{"compound": "orthorhombic Hf-Pd compound Hf₅Pd", "space_group": "Cmmm, #65", "system": "+1% uniaxial strain along [100]", "method": "r2SCAN meta-GGA", "density of states within about 0.2 eV of the Fermi level [states/eV per atom]": 1.137, "energy relative to the unstrained cell [meV/atom]": 0.981, "uniaxial stress, positive in tension [GPa]": 1.371}
{"compound": "cubic perovskite SrFeO3", "space_group": "Pm-3m", "system": "+2% biaxial strain in the (111) plane", "method": "r²SCAN+rVV10", "density of states within about 0.2 eV of the Fermi level [states/eV per atom]": 0.149, "spin polarisation near the Fermi level [%]": 34.01, "largest spin moment on one atom [μB]": 3.426, "experiment": "unstrained SrFeO3 (cubic perovskite, Pm-3m): ordered moment = 2.7 μB (for Fe, spiral order, near-stoichiometric oxygen)"}
{"compound": "tetragonal ordered Mn₃Si₀.₅Ge₀.₅C", "space_group": "I4̄2m, #121", "system": "+3% biaxial strain in the (001) plane", "method": "BEEF-vdW", "density of states within about 0.2 eV of the Fermi level [states/eV per atom]": 0.685, "spin polarisation near the Fermi level [%]": -11.80, "largest spin moment on one atom [μB]": 2.786}
{"compound": "cubic Gd-Au-Cu compound GdAuCu₄", "space_group": "F4̄3m, #216", "method": "PBEsol+SOC", "density of states within about 0.2 eV of the Fermi level [states/eV per atom]": 0.513}
{"compound": "tetragonal La-Pt-Ga compound LaPt₂Ga₂", "space_group": "P4/nmm, #129", "method": "DFT-LDA", "density of states within about 0.2 eV of the Fermi level [states/eV per atom]": 0.748}
{"compound": "tetragonal Sc-Zr-Pd compound Sc₂ZrPd", "space_group": "P4/mmm, #123", "system": "+1% biaxial strain in the (001) plane, other dimensions held", "method": "DFT-LDA", "density of states within about 0.2 eV of the Fermi level [states/eV per atom]": 1.165, "mean Fermi velocity [10⁵ m/s]": 2.904}
{"compound": "tetragonal calcium tungsten manganese phosphide CaWMnP₂", "space_group": "I4̄m2, #119", "system": "-2% uniaxial strain along [100]", "method": "GGA-PBEsol", "density of states within about 0.2 eV of the Fermi level [states/eV per atom]": 0.658, "spin polarisation near the Fermi level [%]": 1.68, "largest spin moment on one atom [μB]": 2.284, "energy relative to the unstrained cell [meV/atom]": 1.458, "uniaxial stress, positive in tension [GPa]": -1.326}
{"compound": "tetragonal Ru₂BaSbP", "space_group": "I4mm, #107", "system": "on the lattice of BaRu2AsP", "method": "BLYP", "density of states within about 0.2 eV of the Fermi level [states/eV per atom]": 0.392}
{"compound": "AlB2-type YSi₂", "system": "+2% uniaxial strain along [0001]", "method": "LDA+SOC", "density of states within about 0.2 eV of the Fermi level [states/eV per atom]": 0.583, "mean Fermi velocity [10⁵ m/s]": 6.980}
{"compound": "Au2MgZn", "space_group": "P4/mmm", "system": "on the lattice of Au2AgZn", "method": "DFT-LDA", "density of states within about 0.2 eV of the Fermi level [states/eV per atom]": 0.259, "mean Fermi velocity [10⁵ m/s]": 10.45}
{"compound": "rock-salt ScSe", "space_group": "Fm-3m", "method": "rSCAN", "density of states within about 0.2 eV of the Fermi level [states/eV per atom]": 0.609, "mean Fermi velocity [10⁵ m/s]": 6.602}
{"compound": "hexagonal barium mercury germanide BaHgGe", "space_group": "P6₃/mmc, #194", "method": "HSE06 hybrid DFT", "remark": "doubtful", "density of states within about 0.2 eV of the Fermi level [states/eV per atom]": 0.040}
{"compound": "rhombohedral Fe-Sn compound Fe₃Sn₂", "space_group": "R3̄m, #166", "method": "mBEEF", "density of states within about 0.2 eV of the Fermi level [states/eV per atom]": 0.425, "spin polarisation near the Fermi level [%]": -1.81, "largest spin moment on one atom [μB]": 2.390, "experiment": "ordered moment = 2.1 μB (single crystal, for Fe, 5 K, saturation magnetization per Fe)"}
{"compound": "orthorhombic Fe-Mn-Pt-Au compound FeMnPtAu₅", "space_group": "Pmm2, #25", "method": "DFT-LDA", "density of states within about 0.2 eV of the Fermi level [states/eV per atom]": 0.718, "spin polarisation near the Fermi level [%]": -52.31, "largest spin moment on one atom [μB]": 3.820}
{"compound": "monoclinic lutetium zirconium iron germanide LuZrFeGe₂", "space_group": "C2/m, #12", "system": "on the lattice of ScZrFeGe2", "method": "GGA-PBEsol", "density of states within about 0.2 eV of the Fermi level [states/eV per atom]": 0.680}
{"compound": "tetragonal Nb-Au compound Nb₃Au₂", "space_group": "I4/mmm, #139", "system": "+1.5% uniaxial strain along [001]", "method": "OFR2", "density of states within about 0.2 eV of the Fermi level [states/eV per atom]": 0.697, "energy relative to the unstrained cell [meV/atom]": 2.249, "uniaxial stress, positive in tension [GPa]": 2.745}
{"compound": "monoclinic calcium cobalt aluminum oxide Ca₂CoAlO₆", "space_group": "C2/m, #12", "method": "GGA-PBEsol", "density of states within about 0.2 eV of the Fermi level [states/eV per atom]": 0.447, "spin polarisation near the Fermi level [%]": -96.55, "largest spin moment on one atom [μB]": 1.103}
{"compound": "Ta3Nb2C5", "space_group": "Immm", "system": "+2.25% biaxial strain in the (010) plane, other dimensions held", "method": "GGA-PBEsol", "density of states within about 0.2 eV of the Fermi level [states/eV per atom]": 0.353, "energy relative to the unstrained cell [meV/atom]": 28.80, "mean in-plane stress, positive in tension [GPa]": 17.45}
{"compound": "tetragonal Nb-Mo-Cu compound Nb₃Mo₂Cu", "space_group": "P4/mmm, #123", "method": "DFT-LDA", "density of states within about 0.2 eV of the Fermi level [states/eV per atom]": 0.784}
{"compound": "tetragonal barium magnesium gold silicide BaMgAuSi₂", "space_group": "I4̄m2, #119", "method": "r²SCAN+rVV10", "density of states within about 0.2 eV of the Fermi level [states/eV per atom]": 0.275}
{"compound": "orthorhombic niobium phosphide Nb₅P", "space_group": "Cmmm, #65", "method": "r2SCAN meta-GGA", "density of states within about 0.2 eV of the Fermi level [states/eV per atom]": 0.652}
{"compound": "ZrIr", "space_group": "P4/mmm", "method": "WC", "density of states within about 0.2 eV of the Fermi level [states/eV per atom]": 0.938, "mean Fermi velocity [10⁵ m/s]": 4.989}
{"compound": "hexagonal copper indium bismuth antimonide Cu₆In₂BiSb", "space_group": "P6̄m2, #187", "method": "DFT-LDA", "remark": "doubtful: the k-mesh, or the interpolation on it, may be too coarse", "density of states within about 0.2 eV of the Fermi level [states/eV per atom]": 0.407}
{"compound": "IrAl2", "space_group": "Fm-3m", "system": "+1% uniaxial strain along [111]", "method": "HSE06 hybrid DFT", "density of states within about 0.2 eV of the Fermi level [states/eV per atom]": 0.356, "mean Fermi velocity [10⁵ m/s]": 10.12}
{"compound": "orthorhombic Ca-Pt-Pd-Pb compound Ca₂PtPdPb₄", "space_group": "Amm2, #38", "method": "MS1", "density of states within about 0.2 eV of the Fermi level [states/eV per atom]": 0.383}
{"compound": "orthorhombic Ba-Rh-Pd-Sn compound Ba₂RhPdSn₄", "space_group": "Amm2, #38", "system": "at 6 GPa", "method": "DFT-LDA", "density of states within about 0.2 eV of the Fermi level [states/eV per atom]": 0.424}
{"compound": "orthorhombic Mo-Pd compound MoPd", "space_group": "Pmma, #51", "method": "HSE06 hybrid DFT", "density of states within about 0.2 eV of the Fermi level [states/eV per atom]": 0.504, "mean Fermi velocity [10⁵ m/s]": 5.870}
{"compound": "tetragonal Ti-Ta-Cr compound Ti₂TaCr", "space_group": "P4/mmm, #123", "method": "r2SCAN meta-GGA", "density of states within about 0.2 eV of the Fermi level [states/eV per atom]": 1.349, "mean Fermi velocity [10⁵ m/s]": 3.203}
{"compound": "AgIn8", "space_group": "I4/mmm", "system": "at 2 GPa", "method": "r2SCAN meta-GGA", "density of states within about 0.2 eV of the Fermi level [states/eV per atom]": 0.401}
{"compound": "tetragonal gadolinium nickel silicide GdNiSi", "space_group": "I4₁md, #109", "method": "PBEsol+SOC", "density of states within about 0.2 eV of the Fermi level [states/eV per atom]": 0.736, "largest spin moment on one atom [μB]": 6.777, "largest orbital moment on one atom, in size [μB]": 0.041}
{"compound": "h-RuZrP", "system": "+1% biaxial strain in the (11-20) plane", "method": "r2SCAN meta-GGA", "remark": "doubtful: the average over energy may be far from the value at the Fermi level itself, and can even change the other way", "density of states within about 0.2 eV of the Fermi level [states/eV per atom]": 0.605}
{"compound": "tetragonal Lu-Ru-Al compound Lu₃Ru₂Al", "space_group": "P4/mmm, #123", "system": "-1.2% biaxial strain in the (001) plane", "method": "mBEEF", "density of states within about 0.2 eV of the Fermi level [states/eV per atom]": 0.521}